DFT results

CrNbS4 in Cmmm, spins ferromagnetic | revPBE | magnetic moment: 0.5 μB per atom
MnP-type FeP in Pnma, +3.38% shear strain between [010] and [001] | DFT (PBEsol) | magnetic moment: 0.0 μB per atom
FeGe3SeSTe2 in Pm | RPBE (remark: not the ground state) | magnetic moment: 0.5 μB per atom
orthorhombic LiMn$_3$Ni$_2$O$_8$ in Imm2, No. 44 | r2SCAN meta-GGA | magnetic moment: 1.0 μB per atom
CrNiB3 in Cmcm | DFT (PBE) | magnetic moment: 0.0 μB per atom
tetragonal Pb$_2$ZrRuO$_6$ in I4mm, No. 107 | DFT (PBEsol) | magnetic moment: 0.2 μB per atom
cubic V$_4$AlSe$_8$ in F$\bar{4}$3m, No. 216, lattice fixed to that of V$_4$AlS$_8$ | DFT (PBEsol) | magnetic moment: 0.0 μB per atom
NaMn7O7F in P3m1, +1.6% uniaxial strain along [0001], other dimensions held | DFT (PBEsol) (remark: not the ground state) | magnetic moment: 2.2 μB per atom
cubic SrCr$_3$Bi$_4$O$_{12}$ in Im$\bar{3}$, No. 204 | PBE+U | magnetic moment: 0.2 μB per atom
tetragonal Mn$_3$Ni$_9$Ga$_4$ in P4/mmm, No. 123, (001)-plane biaxial strain: +1.6%, cell clamped out of plane | DFT (PBE) | magnetic moment: 0.9 μB per atom
Cr6WO12 in R-3 | PBE+U | magnetic moment: 0.9 μB per atom
MnFeO3 in R3c | DFT (PBEsol) (remark: not the ground state) | magnetic moment: 1.4 μB per atom
cubic BaFeO$_3$ | WC | magnetic moment: 0.7 μB per atom [observed: saturation moment per atom 0.7 μB (cubic perovskite, powder, in a saturating field, magnetisation)]
rhombohedral LiFe$_6$Ge$_3$Si in R3m, No. 160 | DFT (PBE) | magnetic moment: 0.9 μB per atom
orthorhombic Mn$_3$Fe$_2$RuAs$_3$ in Amm2, No. 38, -0.8% [100] uniaxial strain | DFT (PBE) | magnetic moment: 1.4 μB per atom
CoRhNiAl3 in P4mm | DFT (PBE) | magnetic moment: 0.1 μB per atom